Crystal & Space group & Method & Result & lab value \\
\hline
LaZn$_{3}$PbSi & P6$_{3}$/mmc & DFT-r2SCAN & mass per unit volume 7.475 g cm⁻³; average nearest-neighbor distance 2.856 angstrom; unit cell dimension a 5.758 angstrom; unit-cell edge length c 8.823 angstrom; avg. distance from Si to its 6 NNs 2.762 angstrom; avg. distance from Pb to its 6 NNs 2.762 angstrom & - \\
GaInO$_{3}$ & Cm & DFT-PBEsol & mass per unit volume 6.417 g cm⁻³; average nearest-neighbor distance 1.944 angstrom; unit cell dimension a 12.52 angstrom; unit-cell edge length b 3.230 angstrom; unit-cell edge length c 6.026 angstrom; lattice angle β of the conventional cell 98.97 degrees & - \\
Co$_{2}$Ni$_{2}$AlIn$_{3}$ & I4mm & DFT-PBEsol & mass per unit volume 8.985 g cm⁻³; average nearest-neighbor distance 2.595 angstrom; unit cell dimension a 4.311 angstrom; unit-cell edge length c 12.07 angstrom; avg. distance from In to its 8 NNs 2.648 angstrom; avg. distance from Al to its 8 NNs 2.585 angstrom & - \\
InGaAl4P6 (indium gallium aluminum phosphide) & No. 21 & DFT-PBEsol & mass per unit volume 3.132 g cm⁻³; average nearest-neighbor distance 2.378 angstrom; unit cell dimension a 5.538 angstrom; unit-cell edge length b 16.54 angstrom; unit-cell edge length c 5.538 angstrom; avg. distance from Ga to its 4 NNs 2.359 angstrom & - \\
HfNbW2O8 (hafnium niobium tungsten oxide) & No. 47 & DFT-PBEsol & mass per unit volume 9.162 g cm⁻³; average nearest-neighbor distance 2.004 angstrom; unit cell dimension a 2.861 angstrom; unit-cell edge length b 6.915 angstrom; unit-cell edge length c 7.028 angstrom; avg. distance from Nb to its 6 NNs 2.068 angstrom & - \\
In$_{5}$Al$_{3}$P$_{2}$Sb$_{6}$ & Pm & DFT-PBEsol & mass per unit volume 5.027 g cm⁻³; average nearest-neighbor distance 2.599 angstrom; unit cell dimension a 8.812 angstrom; unit-cell edge length b 4.388 angstrom; unit-cell edge length c 12.37 angstrom; lattice angle β of the conventional cell 90.00 degrees & - \\
Sr$_{4}$AlGaTa$_{2}$O$_{12}$ & P4/m & DFT-PBEsol & mass per unit volume 6.882 g cm⁻³; average nearest-neighbor distance 2.085 angstrom; unit cell dimension a 5.508 angstrom; unit-cell edge length c 7.963 angstrom; avg. distance from Ga to its 6 NNs 2.003 angstrom; avg. distance from Al to its 6 NNs 1.941 angstrom & - \\
Hf3ZrMn8 & P3m1 & DFT-PBEsol & mass per unit volume 10.86 g cm⁻³; average nearest-neighbor distance 2.537 angstrom; unit cell dimension a 4.836 angstrom; unit-cell edge length c 8.046 angstrom; avg. distance from Zr to its 16 NNs 2.886 angstrom; avg. distance from Hf to its 16 NNs 2.881 angstrom & - \\
Na$_{8}$HfO$_{6}$ & R$\bar{3}$ & DFT-PBEsol & mass per unit volume 3.975 g cm⁻³; average nearest-neighbor distance 2.224 angstrom; unit cell dimension a 6.262 angstrom; unit-cell edge length c 16.92 angstrom; avg. distance from Na to its 4 NNs 2.361 angstrom & - \\
PbSiGe$_{2}$ & Cm & DFT-PBE & mass per unit volume 5.846 g cm⁻³; average nearest-neighbor distance 2.516 angstrom; unit cell dimension a 14.02 angstrom; unit-cell edge length b 4.199 angstrom; unit-cell edge length c 7.443 angstrom; lattice angle β of the conventional cell 99.33 degrees & - \\
Sn$_{2}$Pb$_{2}$SSe$_{2}$Te & Pmmm & DFT-PBEsol & mass per unit volume 7.208 g cm⁻³; average nearest-neighbor distance 2.981 angstrom; unit cell dimension a 4.275 angstrom; unit-cell edge length b 6.099 angstrom; unit-cell edge length c 8.566 angstrom; avg. distance from Pb to its 6 NNs 3.037 angstrom & - \\
TaV$_{3}$O$_{8}$ & C2/m & DFT-PBE & mass per unit volume 6.030 g cm⁻³; average nearest-neighbor distance 1.964 angstrom; unit cell dimension a 9.304 angstrom; unit-cell edge length b 5.863 angstrom; unit-cell edge length c 4.662 angstrom; lattice angle β of the conventional cell 90.34 degrees & - \\
Si$_{7}$C & P$\bar{4}$3m & DFT-r2SCAN & mass per unit volume 2.508 g cm⁻³; average nearest-neighbor distance 2.130 angstrom; unit cell dimension a 5.169 angstrom; avg. distance from C to its 4 NNs 2.015 angstrom; avg. distance from Si to its 4 NNs 2.279 angstrom & - \\
Sb$_{4}$Se$_{3}$SI$_{4}$ & Pm & PBE+D3(BJ) & mass per unit volume 5.775 g cm⁻³; average nearest-neighbor distance 2.792 angstrom; unit cell dimension a 8.580 angstrom; unit-cell edge length b 4.096 angstrom; unit-cell edge length c 10.34 angstrom; lattice angle β of the conventional cell 90.40 degrees & - \\
ordered Si$_{0.375}$Ge$_{0.625}$ & P1 & DFT-PBEsol & mass per unit volume 4.694 g cm⁻³; average nearest-neighbor distance 2.402 angstrom; unit cell dimension a 5.894 angstrom; unit-cell edge length b 5.903 angstrom; unit-cell edge length c 5.905 angstrom; avg. distance from Si to its 4 NNs 2.417 angstrom & - \\
Cs$_{2}$Pd$_{3}$S$_{4}$ & Fmmm & DFT-PBEsol & mass per unit volume 5.075 g cm⁻³; average nearest-neighbor distance 2.617 angstrom; unit cell dimension a 6.265 angstrom; unit-cell edge length b 10.62 angstrom; unit-cell edge length c 14.04 angstrom; avg. distance from Pd to its 4 NNs 2.338 angstrom & a = 6.275 Å (diffraction, on the paper's own axes); Cs2Pd3S4 (C2/m): density 5.07 g/cm³ (X-ray) \\
Cd$_{6}$S$_{4}$TeSe & Cm & DFT-r2SCAN & mass per unit volume 6.301 g cm⁻³; average nearest-neighbor distance 2.706 angstrom; unit cell dimension a 17.33 angstrom; unit-cell edge length b 3.953 angstrom; unit-cell edge length c 7.973 angstrom; lattice angle β of the conventional cell 103.1 degrees & - \\
ordered Zr$_{0.75}$Ti$_{0.25}$Li & I4mm & DFT-PBEsol & mass per unit volume 3.582 g cm⁻³; average nearest-neighbor distance 2.968 angstrom; unit cell dimension a 4.228 angstrom; unit-cell edge length c 18.12 angstrom; avg. distance from Zr to its 12 NNs 3.065 angstrom; avg. distance from Ti to its 12 NNs 3.047 angstrom & - \\
GeF$_{2}$ & P4$_{1}$2$_{1}$2 & DFT-PBE & mass per unit volume 3.248 g cm⁻³; average nearest-neighbor distance 1.886 angstrom; unit cell dimension a 5.193 angstrom; unit-cell edge length c 8.390 angstrom; avg. distance from Ge to its 4 NNs 2.093 angstrom & GeF2 (orthorhombic, P212121): density 3.64 g/cm³ (298 K) \\
NaLiN2O6 & R-3 & DFT-PBE & mass per unit volume 2.234 g cm⁻³; average nearest-neighbor distance 1.476 angstrom; unit cell dimension a 4.938 angstrom; unit-cell edge length c 16.25 angstrom; avg. distance from Na to its 6 NNs 2.448 angstrom; avg. distance from Li to its 6 NNs 2.172 angstrom & - \\
HfZrGa & Ima2 & DFT-r2SCAN & mass per unit volume 9.432 g cm⁻³; average nearest-neighbor distance 2.797 angstrom; unit cell dimension a 5.337 angstrom; unit-cell edge length b 6.690 angstrom; unit-cell edge length c 6.695 angstrom; avg. distance from Zr to its 5 NNs 2.874 angstrom & - \\
Mo$_{6}$MnFeAl$_{4}$ & I4mm & DFT-PBEsol & mass per unit volume 7.721 g cm⁻³; average nearest-neighbor distance 2.588 angstrom; unit cell dimension a 4.375 angstrom; unit-cell edge length c 17.86 angstrom; avg. distance from Mn to its 14 NNs 2.784 angstrom; avg. distance from Fe to its 14 NNs 2.784 angstrom & - \\
Cs$_{2}$PbGeI$_{6}$ & Pmc2$_{1}$ & DFT (LDA) & mass per unit volume 5.521 g cm⁻³; average nearest-neighbor distance 3.157 angstrom; unit cell dimension a 4.513 angstrom; unit-cell edge length b 17.12 angstrom; unit-cell edge length c 10.18 angstrom; avg. distance from Ge to its 6 NNs 3.008 angstrom & - \\
Cs$_{4}$Bi$_{2}$AsCl$_{3}$ & Cm & DFT-r2SCAN & mass per unit volume 3.834 g cm⁻³; average nearest-neighbor distance 3.121 angstrom; unit cell dimension a 11.88 angstrom; unit-cell edge length b 9.944 angstrom; unit-cell edge length c 9.505 angstrom; lattice angle β of the conventional cell 119.3 degrees & - \\
TaNbW$_{2}$SSe$_{7}$ & Pm & r2SCAN+D3(BJ) & mass per unit volume 8.078 g cm⁻³; average nearest-neighbor distance 2.525 angstrom; unit cell dimension a 5.823 angstrom; unit-cell edge length b 3.358 angstrom; unit-cell edge length c 12.89 angstrom; lattice angle β of the conventional cell 90.14 degrees & - \\
Na$_{3}$SbSe$_{2}$S$_{2}$ & Fmm2 & DFT-PBE & mass per unit volume 3.312 g cm⁻³; average nearest-neighbor distance 2.614 angstrom; unit cell dimension a 9.941 angstrom; unit-cell edge length b 10.89 angstrom; unit-cell edge length c 7.649 angstrom; average S nearest-neighbor distance 2.363 angstrom & - \\
K$_{5}$NaAu$_{2}$O$_{2}$ & I4/mmm & DFT-PBEsol & mass per unit volume 4.048 g cm⁻³; average nearest-neighbor distance 2.694 angstrom; unit cell dimension a 7.401 angstrom; unit-cell edge length c 9.652 angstrom; avg. distance from K to its 2 NNs 2.611 angstrom; avg. distance from Na to its 2 NNs 2.256 angstrom & - \\
Pd$_{3}$Pt$_{2}$NiSi$_{2}$Ge & Pm & DFT-r2SCAN & mass per unit volume 11.76 g cm⁻³; average nearest-neighbor distance 2.411 angstrom; unit cell dimension a 6.398 angstrom; unit-cell edge length b 3.563 angstrom; unit-cell edge length c 6.410 angstrom; lattice angle β of the conventional cell 119.9 degrees & - \\
Mg$_{3}$CdZn$_{4}$O$_{8}$ & R$\bar{3}$m & DFT-PBEsol & mass per unit volume 5.917 g cm⁻³; average nearest-neighbor distance 2.128 angstrom; unit cell dimension a 6.128 angstrom; unit-cell edge length c 14.88 angstrom; avg. distance from Mg to its 6 NNs 2.143 angstrom; avg. distance from Cd to its 6 NNs 2.241 angstrom & - \\
TiGe$_{2}$O$_{6}$ & C222 & DFT-PBEsol & mass per unit volume 3.015 g cm⁻³; average nearest-neighbor distance 1.747 angstrom; unit cell dimension a 5.412 angstrom; unit-cell edge length b 9.735 angstrom; unit-cell edge length c 6.045 angstrom; avg. distance from Ti to its 4 NNs 1.798 angstrom & - \\
HfZr3Au6In6 & I-42m & DFT-PBE & mass per unit volume 11.78 g cm⁻³; average nearest-neighbor distance 3.036 angstrom; unit cell dimension a 6.093 angstrom; unit-cell edge length c 17.65 angstrom; avg. distance from Zr to its 12 NNs 3.066 angstrom; avg. distance from Hf to its 12 NNs 3.087 angstrom & - \\
ordered Si$_{0.75}$Ge$_{0.25}$ & P$\bar{4}$m2 & DFT-PBE & mass per unit volume 3.080 g cm⁻³; average nearest-neighbor distance 2.386 angstrom; avg. distance from Ge to its 4 NNs 2.414 angstrom; avg. distance from Si to its 4 NNs 2.389 angstrom & - \\